[r2SCAN+rVV10] C7H10O5 (P1): cell volume per atom = 8.2 Å^3/atom; vs experiment: volume = 8.71 Å³/atom (100 K, diffraction)